Within r²SCAN+rVV10, Zn4Te3Se (P-43m, no. 215) is found to have a ρ_calc of 5.62 g/cm³, a ΔE vs. competing phases of 17 meV/atom and a cohesive energy Ec of 2.69 eV/atom.
Within r2SCAN meta-GGA, orthorhombic perovskite neodymium gallium oxide is found to have a static dielectric constant ε0 of 20.2. Experiment gives NdGaO3 (Pnma) a static permittivity of 21.9 (single crystal, 297 K, at 18.5 GHz).
Within r²SCANh, 2H-molybdenum(IV) telluride (P6_3/mmc, no. 194) is found to have an atomic volume of 26.7 Å^3/atom. Measurements on MoTe2 (P63/mmc) find a volume of 24.96 Å³/atom (diffraction).
Ba2La7As3Se4S2 (I4/mmm, no. 139) was studied in r2SCAN meta-GGA, where its B0 equals 64 GPa.
Within r²SCAN+U, ABW-type CsFeSiO4 is found to have an atomic volume of 17.4 Å^3/atom.
Within r2SCAN meta-GGA, a (311)-oriented La4NiAg surface (F-43m, no. 216) (ISPIN = 1) is found to have a surface energy σ of 0.85 J/m².
a (212)-oriented Mg2CrN3 surface (P-1, no. 2) was studied in r2SCAN meta-GGA, where its surface energy σ equals 0.83 J/m².
Within r2SCAN meta-GGA, Na3AlO2(O2) (Imma) is found to have a ρ_calc of 2.27 g/cm³, a ΔE vs. competing phases of 235 meV/atom and a cohesive energy Ec of 4.05 eV/atom.